{"formula": "RuPt2", "sg": "I4/mmm", "xc": "OFR2", "theoretical bandgap [eV]": 0.00}
{"formula": "ScCuOS", "sg": "#129", "xc": "HISS", "remark": "doubtful: the cells may differ in a second way, such as a distortion that only some of them made, so their differences needn't come from the stated change", "theoretical bandgap [eV]": 3.37}
{"formula": "AgAl5Se8", "sg": "#111", "xc": "PBE0", "theoretical bandgap [eV]": 2.87}
{"formula": "ScSbS3", "sg": "P21/m", "case": "sheet, 2 layers", "xc": "rev-vdW-DF2", "theoretical bandgap [eV]": 0.82}
{"formula": "Ti3Ir", "sg": "#225", "case": "(110)-oriented surface, slab thickness = 8.8 Å", "xc": "rev-vdW-DF2", "theoretical bandgap [eV]": 0.00, "expt.": "bulk Ti3Ir (Pm-3n): band gap = 0 eV (a metal, no gap)"}
{"formula": "D019 Fe3Ge", "sg": "#194", "case": "(10-10)-oriented surface, slab thickness = 8.8 Å", "xc": "HSE06 hybrid DFT", "theoretical bandgap [eV]": 0.00}
{"formula": "BaAu", "sg": "#62", "case": "(100)-oriented surface, slab thickness = 8.3 Å", "xc": "HSE06 hybrid DFT", "theoretical bandgap [eV]": 0.00}
{"formula": "As2Se3", "sg": "#12", "xc": "HSE06@PBE", "theoretical bandgap [eV]": 1.06, "expt.": "As2Se3 (amorphous): optical gap = 1.75 eV (approximate)"}
{"formula": "Yb3AuIn3Ge2", "sg": "P-62m", "xc": "GAM", "remark": "4f levels left out", "theoretical bandgap [eV]": 0.00, "expt.": "band gap = 0 eV (metallic, no gap)"}
{"formula": "LiTlHgTe2", "sg": "C2/m", "xc": "HISS", "theoretical bandgap [eV]": 1.46}
{"formula": "Ba4SnGeO8", "sg": "Pm", "xc": "HSE06 hybrid DFT", "theoretical bandgap [eV]": 4.40}
{"formula": "Pd2Au5Ag2", "case": "(001) film, about 8 Å thick (on the ordered crystal's own axes), with Zn for the outermost Au", "xc": "HSE06 hybrid DFT", "theoretical bandgap [eV]": 0.00}